DFT results

Calculations on Al3 As1 Ga1 Sb3 (space group Pmm2) (+0.75% (100) biaxial strain) with HSE06 hybrid DFT yield a maximum distance from As to its first-shell neighbors of 2.543 Å and an εzz (z normal to the (100) plane) of -0.420 %. With WC, we obtain for ReAlPb (space group I4mm) a frequency of the lowest Γ-point optical mode (negative values denote imaginary frequencies) of 102.5 cm⁻¹. With DFT (PBEsol), we obtain for Cl6 Cs2 Ge1 Mg1 (space group Fm3̄m) a frequency of the lowest Γ-point optical mode (negative values denote imaginary frequencies) of 46.75 cm⁻¹, an ε∞ (isotropic average) of 3.640, an orientationally averaged refractive index in the long-wavelength limit of 1.908 and a birefringence (ne − no) of 0.000. With HSE06 hybrid DFT, we obtain for Au5 Lu1 (space group F4̄3m) an isotropic Poisson ratio (VRH) of 0.442, a longitudinal sound speed in the polycrystalline material of 2.980 km s⁻¹, a shear sound speed (polycrystalline) of 0.965 km s⁻¹ and a Debye temperature (elastic) of 121.9 K. With r2SCAN meta-GGA, we obtain for rutile GeO₂ (space group P4₂/mnm) (-1% [001] uniaxial strain) a computed band gap of 2.5 eV. In experiments on unstrained GeO2 (rutile, P42/mnm), the band gap is 4.6 eV. Calculations on Ge1 La4 Ru4 Si3 (space group I4mm) (1 GPa) with rev-vdW-DF2 yield a computed band gap of 0.0 eV. With HISS, we obtain for Cu2 Eu2 Ge1 Si1 (space group P6̄m2) (remark: doubtful: it relaxed to a cell whose proportions differ from the given one's by over 8%; without LO-TO splitting) a maximum zone-center phonon frequency (no LO-TO splitting) of 285 cm⁻¹. Calculations on Nb3 S8 Sn1 (space group P3̄m1) with optPBE-vdW yield an average volume per atom of 22 Å3/atom. Calculations on Au2 Be1 Se4 Si1 (space group I4̄2m) with r²SCANh yield an average volume per atom of 22 Å3/atom. Calculations on Ti2SiGe (space group Cmmm) with DFT-LDA yield a density of states within about 0.2 eV of the Fermi energy of 0.608 states/eV per atom and a mean Fermi speed of 3.482 10⁵ m/s. Calculations on HfAu2 (space group P6/mmm) with N12 yield a frequency of the lowest Γ-point optical mode (negative values denote imaginary frequencies) of 72.31 cm⁻¹. With r2SCAN meta-GGA, we obtain for B4 Ti1 Y1 (space group Pmma) (superlattice with 2/2 periodicity) an E_f of -0.8 eV/atom. Calculations on Ni1 Y1 Zn4 (space group R3m) (constrained to the YPdZn₄ lattice) with r2SCAN meta-GGA yield a frequency of the lowest Γ-point optical mode (negative values denote imaginary frequencies) of 66.11 cm⁻¹. Calculations on CsSrBr3 (space group Pnma) with r2SCAN meta-GGA yield an E_f of -2.4 eV/atom. Calculations on Hf2AlC (space group R3m) with PET-OMAD-S (machine-learned potential) (remark: without LO-TO splitting) yield a maximum zone-center phonon frequency (no LO-TO splitting) of 600 cm⁻¹. With r2SCAN meta-GGA, we obtain for MnRuAuAl (space group F-43m) an average volume per atom of 15 Å3/atom. With optB88-vdW, we obtain for Ir1 K1 S2 (space group R3̄m) an average volume per atom of 24 Å3/atom. With HSE06 hybrid DFT, we obtain for Ge1 Pt5 Si3 (space group Amm2) (constrained to the Pt₅PdSi₃ lattice) a computed band gap of 0.0 eV. Calculations on Hg4 Mg1 Se2 Te3 (space group R3m) (constrained to the CdHg₄Se₂Te₃ lattice) with DFT-LDA yield a computed band gap of 0.0 eV. Calculations on Ag2 Cd1 S1 Se3 Si1 (space group Cm) (+2% (001) biaxial strain) with r2SCAN meta-GGA (remark: without LO-TO splitting) yield a maximum zone-center phonon frequency (no LO-TO splitting) of 464 cm⁻¹. Calculations on F1 N1 Th1 (space group R3̄m) (+1.5% (0001) biaxial strain) with SevenNet-0 (machine-learned potential) yield a frequency of the lowest Γ-point optical mode (negative values denote imaginary frequencies) of 79.78 cm⁻¹. With r2SCAN meta-GGA, we obtain for F6 Mn1 Pt1 (space group R3̄) (+3% [112̄0] uniaxial strain) an average volume per atom of 14 Å3/atom. Measurements on unstrained F6 Mn1 Pt1 (R-3) find a volume of 13.30 Å³/atom (diffraction). Calculations on CaMgPd2Ga2 (space group P-3m1) with r2SCAN meta-GGA yield an average volume per atom of 19 Å3/atom. Calculations on Br1 Cl5 Cs2 Ge2 (space group Cm) with r²SCANh+SOC yield a computed direct band gap of 3.748 eV.